## Ag₂CrVSe₄ (Cm)
r2SCAN+rVV10 results
V/N: 20.8 A^3/atom

## CsLa₆Ta₁₁WO₄₀ (P1̄)
DFT (r2SCAN) results
ΔEf: -3.18 eV/atom

## anatase TiO₂(100) surface
DFT (r2SCAN) results
surface energy γ: 0.77 J m⁻²
expt.: TiO2 (anatase, I41/amd): mean surface energy 0.7 J/m²

## monteponite (CdO)
DFT (r2SCAN) results
bulk modulus B0: 149 GPa
expt.: bulk modulus 147 GPa (powder, high-pressure X-ray diffraction)